Cu₂CdGeTe₄ [P1] by MACE-MPA-0 (machine-learned potential) -> volume per atom 30.1 Å^3/atom
Hf₃TiTa₄Si₄ [Amm2], -2% [010] uniaxial strain by BEEF-vdW -> volume per atom 17.4 Å^3/atom
nickel [Im3̄m] by PBEsol -> volume per atom 10.5 Å^3/atom [observed: Ni (Fm-3m): volume 10.94 Å³/atom (diffraction)]
WCr₂PtC [P4/mmm] by r2SCAN -> volume per atom 12.7 Å^3/atom
Hg₃ZnS₂Se₂ [P3m1], +1% [11̄00] uniaxial strain by r2SCAN -> volume per atom 26.2 Å^3/atom
Sb2Ga2SSe5 [P-3m1], +0.5% uniaxial strain along [11-20] by rev-vdW-DF2 -> volume per atom 24.1 Å^3/atom
AgPAsN [P1] by r2SCAN -> volume per atom 17.5 Å^3/atom
Cd₃Se₂Te [P3m1] by OFR2 -> volume per atom 30.2 Å^3/atom
Au₂Pb₃ [P6₃/mmc] by HSE06 -> volume per atom 27.1 Å^3/atom
TaWNb₂Si₄Sb₄ [I4mm] by vdW-DF2 -> volume per atom 20.3 Å^3/atom
KLiSeO4 [Imm2], F-43m order by MACE-MPA-0 (machine-learned potential) -> volume per atom 19.3 Å^3/atom
RhCo₃Ni₂ [Amm2] by MACE-MPA-0 (machine-learned potential) -> volume per atom 11.6 Å^3/atom
ordered Hf₀.₅Zr₀.₅O₂ [Cmmm] by WC -> volume per atom 12.6 Å^3/atom
YZrNO₂ [I2₁2₁2₁], external pressure of 4 GPa by PBEsol -> volume per atom 12.8 Å^3/atom
Ti₃VC₂P₂ [P3̄m1], +2.4% [0001] uniaxial strain by r2SCAN -> volume per atom 12.3 Å^3/atom
Cd₆S₂SeTe₃ [P3m1], +2% [0001] uniaxial strain by r2SCAN -> volume per atom 31.0 Å^3/atom
In₄NPBi₂ [P3m1] by PBEsol -> volume per atom 25.9 Å^3/atom
CaSbSe₂F [P4/nmm] by rev-vdW-DF2 -> volume per atom 22.6 Å^3/atom
Mg₂CuGaSe₄ [I4̄], external pressure of 2 GPa by HSE06 -> volume per atom 23.4 Å^3/atom
C₁₂H₁₀Cl₂HgN₂O₄ [P1̄], external pressure of 2 GPa by HSE06+D3 -> volume per atom 10.2 Å^3/atom [observed: C12H10Cl2HgN2O4 (P-1) at ambient pressure: volume 11.63 Å³/atom (298 K, diffraction)]
4H-Ag [P63/mmc], -3% uniaxial strain along [0001] by r2SCAN -> volume per atom 17.2 Å^3/atom [observed: unstrained Ag (P63/mmc): volume 18.04 Å³/atom (diffraction)]
MnFe₂SiGe [Pm] by r2SCAN -> volume per atom 13.3 Å^3/atom
Mn₃Cr₃Ge₂ [R32] by PBEsol -> volume per atom 11.3 Å^3/atom
low-temperature monoclinic barium bismuthate [P2₁/c], (001) plane strained biaxially by +2% by PET-OMAD-S (machine-learned potential) -> volume per atom 16.8 Å^3/atom [observed: unstrained BaBiO3 (P21/c): volume 16.36 Å³/atom (diffraction)]
D022 TaPd3 [I4/mmm], at 10 GPa by r2SCAN -> volume per atom 14.7 Å^3/atom [observed: TaPd3 (I4/mmm) at ambient pressure: volume 15.01 Å³/atom (diffraction)]
TiPtTe4 [P2/m], at 2 GPa by rev-vdW-DF2 -> volume per atom 25.5 Å^3/atom
HfTaW₂C₄ [C2/m] by PBEsol -> volume per atom 10.9 Å^3/atom
MgSc₂SiSe₆ [R3̄] by PBEsol -> volume per atom 22.1 Å^3/atom
plutonium monosilicide [Pm3̄m] by PBEsol -> volume per atom 19.6 Å^3/atom [observed: PuSi (Pnma): volume 21.85 Å³/atom (diffraction)]
Ta₃O₈ [Pmma], +1.5% [010] uniaxial strain by PBEsol -> volume per atom 13.6 Å^3/atom [observed: unstrained Ta3O8 (Pmma): volume 13.02 Å³/atom (diffraction)]
Ca₂ScO₃F [P4/nmm] by MS-PBEl -> volume per atom 14.4 Å^3/atom
RuBiO₃ [Pm3̄m] by N12 -> volume per atom 12.1 Å^3/atom